First-principles data

formula  space group  system  functional  cell volume per atom [Å³ per atom]  measured
Nb₅Ir₄Pd  No. 123  +2% [001] uniaxial strain  MACE-MPA-0 (machine-learned potential)  16.4  -
Zr₃Zn₄Si₂  No. 189  -  r²SCAN+SOC  16.4  -
HfSiGe₂  No. 38  -  PET-OMat-S (machine-learned potential)  21.9  -
ScAuSn  No. 189  -  r2SCAN  21.1  ScAuSn (F-43m): volume 22.04 Å³/atom (diffraction)
Li₅HCl₄  No. 139  -  PET-MAD-S 1.6 (machine-learned potential)  15.7  -
B1 YS  -  -  PBEsol+SOC  20.3  volume 20.65 Å³/atom (diffraction)
B2 CoGa  Pm-3m  -0.75% biaxial strain in the (111) plane  PET-OMat-S (machine-learned potential)  11.9  unstrained CoGa (Pm-3m): volume 11.92 Å³/atom (diffraction)
CSi5  R32  -0.5% biaxial strain in the (0001) plane  HSE06  15.9  -
Sc₃CoPb₃Ge₂  No. 189  -  HSE06  21.6  -
Mg₂Sn₅S₅Se₂  No. 160  -  PBEsol  22.8  -
ZrAu₂Al  No. 194  -  r2SCAN  18.5  -
HfTiAg10  I4/mmm  -  MACE-MPA-0 (machine-learned potential)  18.2  -
Nb₁₀Si₇  No. 162  -  r2SCAN  16.0  -
ordered ZnS₀.₅Se₀.₅  No. 156  -  Stillinger-Weber (force field)  21.4  -
Au₄Hg₃  No. 71  -  r2SCAN  19.3  -
MgSn2As2  R-3m  -  PET-MAD-S 1.6 (machine-learned potential)  24.2  -
C₄H₁₆Cl₆N₂Pt  No. 71  -2.4% [100] uniaxial strain  r²SCAN+rVV10  13.0  -
Ta3Si5Ge  C2  -  PET-MAD-S 1.6 (machine-learned potential)  14.5  -
CeAg3Bi2  P-3m1  -  rMS-RPBEl  24.4  -
Mn₂Ni₃  No. 166  under biaxial strain of -2.4% in the (101̄0) plane  PET-OMat-S (machine-learned potential)  10.4  -
Fe6Co3PdNi2  P4/mmm  -  PBEsol  11.3  -
cubic perovskite SrTaO₃  No. 221  under biaxial strain of +1.5% in the (110) plane  r2SCAN  13.3  -
Mo₁₆AgAu  No. 12  -1.6% [100] uniaxial strain  r2SCAN  15.8  -
thortveitite-type In₂Si₂O₇  -  under biaxial strain of -4.5% in the (010) plane  MACE-MPA-0 (machine-learned potential)  11.9  unstrained In2Si2O7 (C2/m): volume 11.89 Å³/atom (300 K, diffraction)